{"formula": "orthorhombic GeSi3O8", "sg": "Pmmm", "case": "+0.8% biaxial strain parallel to (001)", "xc": "rigid-ion Morse (force field)", "E_strain [meV per atom]": 2.291, "mean in-plane normal stress in the tension-positive convention [GPa]": 5.240}
{"formula": "tetragonal CoNiAl2", "sg": "P4/mmm", "case": "at 3 GPa", "xc": "rSCAN", "average volume per atom [A^3/atom]": 11.3}
{"formula": "wurtzite InSb", "sg": "P63mc", "case": "+2% biaxial strain in the (11-20) plane", "xc": "LDA", "average volume per atom [A^3/atom]": 34.6, "observed": "unstrained InSb (F-43m): volume = 33.98 Å³/atom (diffraction)"}
{"formula": "monoclinic Ga4AlBP6", "sg": "Cm", "xc": "PBEsol", "calculated electronic band gap [eV]": 0.52}
{"formula": "tetragonal NiF2 (nickel difluoride)", "sg": "P4_2/mnm", "case": "keeping the MnF2 lattice", "xc": "PBE", "largest local spin magnetic moment μ_spin [μB]": 1.721, "observed": "unstrained NiF2 (rutile, P42/mnm): ordered moment = 2 μB (for Ni)"}
{"formula": "tetragonal WGe2 (tungsten digermanide)", "sg": "I4/mmm", "xc": "PBEsol", "density [g/cc]": 12.20, "avg. NN distance r_NN [Å]": 2.678, "lattice parameter a [Å]": 3.306, "lattice constant c [Å]": 8.197, "average nearest-neighbor distance at the 10-coordinate Ge site [Å]": 2.716, "observed": "density = 12.1 g/cm³ (MoSi2 type, X-ray density, Ge-rich limit of homogeneity range, X-ray powder diffraction), a = 3.32, c = 8.192 Å (MoSi2 type, Ge-rich limit of homogeneity range, quenched from 77 kbar synthesis, X-ray powder diffraction)"}
{"formula": "trigonal VHfTaS6", "sg": "P3m1", "xc": "PBE+D3(BJ)", "density of electronic states g(E) within roughly 0.2 eV on either side of the Fermi level [states/eV per atom]": 0.345, "spin polarization P close to the Fermi level [%]": 36.53, "largest local spin magnetic moment μ_spin [μB]": 1.099}
{"formula": "Mg7Ti", "sg": "P-6m2", "xc": "PBE", "density of electronic states g(E) within roughly 0.2 eV on either side of the Fermi level [states/eV per atom]": 0.654, "spin polarization P close to the Fermi level [%]": 7.95, "largest local spin magnetic moment μ_spin [μB]": 1.013}
{"formula": "Hf2Ti2S4TeSe3", "case": "2D sheet, uniaxial strain of +1.5% parallel to the shortest primitive vector", "xc": "PET-OMAD-S (machine-learned potential)", "E_strain [meV per atom]": 1.490, "2D uniaxial stress σ (positive in tension) [N/m]": 0.875}
{"formula": "TaSi2CGe2", "sg": "P3m1", "xc": "PET-OMAD-S (machine-learned potential)", "formation energy from the elements [eV atom⁻¹]": 0.25}
{"formula": "trigonal NiPtAl3", "sg": "P3m1", "xc": "PBEsol", "density [g/cc]": 7.540, "avg. NN distance r_NN [Å]": 2.470, "lattice parameter a [Å]": 4.114, "lattice constant c [Å]": 5.030, "average nearest-neighbor distance at the 11-coordinate Pt site [Å]": 2.628}
{"formula": "Ti2SiGe", "sg": "P2/m", "case": "-3.6% uniaxial strain along [100]", "xc": "PBE", "lowest ω_opt(Γ) (< 0 if imaginary) [cm^-1]": 95.37}
{"formula": "Pb6S5Se", "sg": "P-3m1", "xc": "PBE", "formation energy from the elements [eV atom⁻¹]": -0.55}
{"formula": "tetragonal CsAgO", "sg": "I4/mmm", "xc": "vdW-DF-cx", "calculated minimum direct band gap [eV]": 1.475}
{"formula": "Cu2CoSiS4", "sg": "I-42m", "case": "at 10 GPa", "xc": "PBEsol", "net magnetization [Bohr magnetons per atom]": 0.00}
{"formula": "monoclinic HfO2 (hafnium dioxide)", "sg": "C2/m", "xc": "r2SCAN", "average volume per atom [A^3/atom]": 14.3, "observed": "HfO2 (P21/c): volume = 11.53 Å³/atom (diffraction)"}